Simulation summary

DFT (r2SCAN) gives B2 TiOs in Pm$\bar{3}$m, #221 a formation enthalpy of -0.8 eV/atom. r2SCAN+U gives Cr$_2$F$_5$ in Imma, #74 (remark: the magnetic order is undecided) a net spin moment of 0.0 μ_B/atom. r2SCAN+D4 predicts that GaGeTe$_2$ in P3m1, #156 has a formation enthalpy of -0.2 eV/atom. DFT (r2SCAN) predicts that Cu$_2$FeSiS$_4$ in P$\bar{4}$m2, #115 has a crystal density of 3.91 g/cm3, a cohesive energy E$_c$ of 4.04 eV/atom and a N(E$_F$) of 0.429 per eV per atom. Experiment gives Cu2FeSiS4 (orthorhombic, Pmn21) a density of 3.85 g/cm³ (calculated from X-ray cell). hybrid DFT (HSE06) predicts that Li$_2$PtH$_4$ in I4/mmm, #139 has a calculated VBM–CBM gap of 1.8 eV. r2SCAN+U+rVV10 predicts that NiCrF6 in R-3 has a formation enthalpy of -2.5 eV/atom. DD-r2SCANH with spin-orbit coupling predicts that NaLaO$_2$ in I4$_1$/amd, #141 has a DD-r²SCANH direct–fundamental gap difference E$_g$,dir − E$_g$ of 0.00 eV. DFT (r2SCAN) predicts that TiNi4P2 in P42/mnm has a maximum on-site magnetic moment of 0.29 μ_B, a magnetization of 0.10 T and an absolute DOS spin polarization at E$_F$ of 0.0 %. DFT (r2SCAN) gives MgVO$_3$ in Cmcm, #63 a net spin moment of 0.0 μ_B/atom. HSEsol gives InSnCl$_5$ in P2$_1$, #4 a formation enthalpy of -1.1 eV/atom. DFT (r2SCAN) gives Lu$_2$CO in R$\bar{3}$m, #166 a crystal density of 11.26 g/cm3, a cohesive energy E$_c$ of 6.79 eV/atom and a N(E$_F$) of 0.038 per eV per atom. DFT (r2SCAN) gives Y$_4$Cu$_3$Ge$_5$ in P$\bar{6}$m2, #187 a N(E$_F$) of 0.44 per eV per atom. DFT-PBE gives Sr₂AsBr in R-3m, no. 166 a formation enthalpy of -1.6 eV/atom. r2SCANh gives BaSbO3 in R-3 a calculated lowest direct bandgap of 2.82 eV, a crystal density of 6.73 g/cm3 and a ΔE vs. competing phases of 81 meV/atom. In the lab, BaSbO3 (breathing-distorted cubic perovskite, Fm-3m) shows a smallest direct gap of 2.54 eV (powder, 300 K, diffuse reflectance spectroscopy). r2SCAN+rVV10 gives TlAgHgTe$_2$ in I$\bar{4}$m2, #119 a calculated VBM–CBM gap of 0.1 eV. DFT (r2SCAN) predicts that Ta$_2$BTe$_2$ in R$\bar{3}$m, #166 has a formation enthalpy of -0.5 eV/atom. DFT (r2SCAN) predicts that Ra$_3$Sm$_4$O$_9$ in P$\bar{6}$, #174 has a crystal density of 7.71 g/cm3 and a ΔE vs. competing phases of 114 meV/atom. r2SCAN+rVV10 predicts that Tl$_2$Co$_3$S$_4$ in Ibam, #72 has a calculated lowest direct bandgap of 0.67 eV. DFT (r2SCAN) predicts that Li$_4$Mg$_4$Sn$_3$ in P$\bar{3}$m1, #164 has a crystal density of 3.56 g/cm3, a ΔE vs. competing phases of 32 meV/atom, a cohesive energy E$_c$ of 2.42 eV/atom and a N(E$_F$) of 0.18 per eV per atom. DFT (r2SCAN) predicts that TiMnRuSb in F-43m has a mean atomic volume of 14 A^3/atom. hybrid DFT (HSE06) gives LiAg$_2$PS$_4$ in I$\bar{4}$2m, #121 a calculated VBM–CBM gap of 1.2 eV. r2SCAN+D4 predicts that C$_2$S$_4$F$_2$ in P$\bar{1}$, #2 has a crystal density of 2.06 g/cm3 and a ΔE vs. competing phases of 456 meV/atom. hybrid DFT (HSE06) predicts that SrLuAuTe$_3$ in Cmcm, #63 has a calculated lowest direct bandgap of 1.50 eV. r2SCAN+U predicts that Pb$_2$Fe$_3$O$_6$Br in P$\bar{1}$, #2 has a net spin moment of 0.0 μ_B/atom. r2SCAN+rVV10 gives GaAl4As5 in Cc a mean atomic volume of 23 A^3/atom. DFT-PBE gives TbIrBe$_2$Si in I4mm, #107 (remark: 4f levels left out) a calculated VBM–CBM gap of 0.0 eV. DFT (r2SCAN) predicts that Y$_2$ZrO$_4$S in R$\bar{3}$m, #166 has a formation enthalpy of -3.5 eV/atom. DFT-PBE predicts that Pd$_5$Pt$_4$Pb in Cmmm, #65 has a calculated VBM–CBM gap of 0.0 eV. DFT-PBE predicts that TaNb$_2$Sn in Ama2, #40 has a formation enthalpy of -0.1 eV/atom. r2SCAN, from the elastic constants gives MnPtAl in P6$_3$/mmc, #194 a longitudinal elastic wave velocity of the polycrystalline aggregate of 4.69 km s⁻¹, a polycrystalline transverse sound velocity of 2.30 km s⁻¹ and a Debye temperature (T$_D$) derived from the elastic tensor of 308 K. DFT (r2SCAN) predicts that Pt3Tl in Pm-3m has a crystal density of 19.55 g/cm3, a ΔE vs. competing phases of 47 meV/atom, a cohesive energy E$_c$ of 4.83 eV/atom and a N(E$_F$) of 0.86 per eV per atom. r2SCAN+rVV10 gives AuTaF8 in P-1 a net spin moment of 0.0 μ_B/atom.